PBE+D3(BJ) run on NbWSe3Te (P3m1), -3% biaxial strain in the (0001) plane finished: atomic volume = 20.6 Å3/atom
GGA-PBEsol run on InGaP2 (Fdd2) finished: atomic volume = 22.6 Å3/atom
SevenNet-0+D3(BJ) (machine-learned potential) run on BaSrCuO3 (Imm2), biaxially strained by +1% in the (001) plane finished: atomic volume = 16.1 Å3/atom
PET-OMat-S (machine-learned potential) run on sinoite (Si2N2O), biaxially strained by -1.5% in the (010) plane finished: atomic volume = 11.9 Å3/atom; vs lab value: unstrained Si2N2O (Cmc21): volume = 11.76 Å³/atom (diffraction)
MACE-MPA-0 (machine-learned potential) run on ScTiO3 (R-3c) finished: atomic volume = 10.9 Å3/atom
vdW-DF-cx run on SnWO5 (I4mm), at 20 GPa finished: atomic volume = 13.5 Å3/atom
PET-OMat-S (machine-learned potential) run on SnSiGe2 (R3m) finished: atomic volume = 25.8 Å3/atom
RPBE run on Au finished: atomic volume = 18.3 Å3/atom; vs lab value: volume = 16.96 Å³/atom (diffraction)
MEAM (force field) run on wurtzite SiC, biaxially strained by +1.2% in the (10-10) plane finished: atomic volume = 10.5 Å3/atom; vs lab value: unstrained SiC (P63mc): volume = 10.34 Å³/atom (diffraction)
MACE-MPA-0 (machine-learned potential) run on Cu2OSe (P-6m2), at 6 GPa finished: atomic volume = 14.8 Å3/atom
GGA-PBE run on Sn3Ge3P8 (R3) finished: atomic volume = 23.0 Å3/atom
GGA-PBE run on CoB (Pnma) finished: atomic volume = 7.7 Å3/atom; vs lab value: volume = 7.86 Å³/atom (diffraction)
r²SCAN run on TaCo2Al (P4/mmm) finished: atomic volume = 12.6 Å3/atom
GGA-PBE run on Nb3Sb (Pm-3n) finished: atomic volume = 18.6 Å3/atom; vs lab value: volume = 18.24 Å³/atom (diffraction)
PBE+D3+SOC run on TeI2 (P4_2/mnm), at a pressure of 1 GPa finished: atomic volume = 43.2 Å3/atom
LDA run on Mo2SSe3 (P3m1) finished: atomic volume = 18.7 Å3/atom
PBE+D3(BJ) run on MgAl2SnO6 (P-3m1), biaxially strained by -3% in the (0001) plane finished: atomic volume = 11.0 Å3/atom
LDA run on In4O4SeS (P-6m2), biaxially strained by -1% in the (0001) plane finished: atomic volume = 14.7 Å3/atom
PBE+D3(BJ) run on Sb4Se3S3 (Pmn2_1), biaxially strained by -2.4% in the (010) plane finished: atomic volume = 24.5 Å3/atom
GGA-PBEsol run on zincblende CdO finished: atomic volume = 16.3 Å3/atom; vs lab value: CdO (Fm-3m): volume = 12.95 Å³/atom (diffraction)
PET-OMat-S (machine-learned potential) run on FeCoNi (P3m1) finished: atomic volume = 11.1 Å3/atom
PET-OMAD-S (machine-learned potential) run on LaBiSc2O6 (P3m1), at 2.5 GPa finished: atomic volume = 13.2 Å3/atom
GGA-PBEsol run on vacancy-ordered double perovskite Cs2TeBr6 finished: atomic volume = 35.7 Å3/atom; vs lab value: volume = 35.85 Å³/atom (diffraction)
EAM (force field) run on FePtNi4 (P3m1), biaxially strained by +1% in the (0001) plane finished: atomic volume = 11.7 Å3/atom
rigid-ion Morse (force field) run on cubic perovskite SrZrO3, at a pressure of 4.5 GPa finished: atomic volume = 14.1 Å3/atom; vs lab value: SrZrO3 (Pnma) at ambient pressure: volume = 13.79 Å³/atom (diffraction)
MACE-MPA-0+D3(BJ) (machine-learned potential) run on rhombohedral BaTiO3 (R3m) finished: atomic volume = 13.1 Å3/atom; vs lab value: volume = 12.84 Å³/atom (diffraction)
r²SCAN run on Cd3SSe2 (I-4m2) finished: atomic volume = 27.7 Å3/atom
MACE-MPA-0 (machine-learned potential) run on Ag3Zn3Ga2 (Amm2) finished: atomic volume = 16.6 Å3/atom
AM05 run on Hg3Zn5S8 (P3m1), +1% biaxial strain in the (0001) plane finished: atomic volume = 22.2 Å3/atom
revPBE run on RbLiTa2O6 (Amm2), biaxially strained by -3% in the (001) plane finished: atomic volume = 12.8 Å3/atom
rev-vdW-DF2 run on MoReSe4 (P-6m2), at 1.5 GPa finished: atomic volume = 19.6 Å3/atom
GFN1-xTB (tight binding) run on ZrMoS4 (P-6m2), uniaxial strain ε = +0.75% along [11-20] finished: atomic volume = 19.5 Å3/atom